DFT results

| compound | symmetry | case | theory | remark | result | observed |
|---|---|---|---|---|---|---|
| Na₃AuSe₂ | #167 | - | HSE06 | - | calculated smallest direct gap 3.573 eV | - |
| Ba₂ZrGeO₆ | #225 | - | HSE06 | - | calculated smallest direct gap 5.644 eV | - |
| In₂GaAlN₄ | #111 | -1% biaxial strain parallel to (001) | MS-B86bl | - | calculated smallest direct gap 0.801 eV | - |
| KNaMg2P2 | P4mm | - | CAM-B3LYP | - | calculated smallest direct gap 4.970 eV | - |
| 2H-stannic sulfide | #164 | - | DD-PBE0 | - | calculated smallest direct gap 2.718 eV | smallest direct gap = 2.88 eV (optical measurement) |
| PdIn₂F₆ | #225 | - | r2SCAN | doubtful: two programs disagree under PBEsol | calculated smallest direct gap 0.903 eV | - |
| CdZn₂S₂Se | #21 | +0.5% biaxial strain parallel to (001) | HSE06 | - | calculated smallest direct gap 1.800 eV; energy relative to the unstrained cell 0.358 meV/atom; mean in-plane stress, positive in tension 0.557 GPa | - |
| magnesium monosulfide (MgS) | #59 | - | M08-HX | - | calculated smallest direct gap 6.228 eV | - |
| GaAlSeS | P3m1 | - | r2SCAN+D3(BJ) | - | calculated smallest direct gap 2.329 eV | - |
| AlSc₂In₂N₅ | #44 | - | HISS+SOC | - | calculated smallest direct gap 3.382 eV | - |
| Sn2PbSiO8 | C2/m | - | mTASK | - | calculated smallest direct gap 1.540 eV | - |
| KZrNO₅ | #15 | - | HSE06 | - | calculated smallest direct gap 4.615 eV | - |
| CdBi₂Te₂Se₂ | #5 | - | WC | - | calculated smallest direct gap 0.739 eV | - |
| Rb2ZrCl2Br4 | C2/m | +1% uniaxial strain along [010] | HSE06 | - | calculated smallest direct gap 4.085 eV | - |
| AgAlSe2 | P3m1 | -1.5% biaxial strain in the (0001) plane, other dimensions held | r2SCAN | - | calculated smallest direct gap 1.590 eV | unstrained AgAlSe2 (I-42d): band gap = 2.7 eV (powder, diffuse reflectance) |
| BeC2 | P42/mnm | - | DD-PBE0 | - | calculated smallest direct gap 3.030 eV | - |
| 3C-carborundum | - | +1.5% [110]/[001] shear strain | GFN1-xTB (tight binding) | - | calculated smallest direct gap 3.773 eV | unstrained SiC (3C, F-43m): smallest direct gap = 6.0 eV (298 K) |
| 3R-tungsten(IV) sulfide | #160 | - | PBEsol | - | calculated smallest direct gap 1.913 eV | smallest direct gap = 2.06 eV (3R, 77 K, A exciton transition energy, exciton binding not added) |
| Ca₃Ga₂O₆ | #139 | under an applied pressure of 6 GPa | r2SCAN | - | calculated smallest direct gap 3.365 eV | - |
| CsAgCdO2 | C2/m | on the lattice of CsNaCdO2 | WC | - | calculated smallest direct gap 0.251 eV | - |
| Hf₂ZrSnSe₈ | #156 | +2.4% [112̄0]/[0001] shear strain | HSE06+D3(BJ) | - | calculated smallest direct gap 1.708 eV | - |
| Zn3AsBr3 | Pm | - | OFR2 | - | calculated smallest direct gap 1.355 eV | - |
| Be₂Hg₂ZnS₅ | #119 | -2.4% uniaxial strain parallel to [110] | DD-PBE0 | - | calculated smallest direct gap 1.992 eV | - |
| AgZn₂GaSe₄ | #121 | +2.4% uniaxial deformation along [110], cell otherwise fixed | HSE06 | - | calculated smallest direct gap 1.682 eV; energy relative to the unstrained cell 4.113 meV/atom; uniaxial stress, positive in tension 2.235 GPa | - |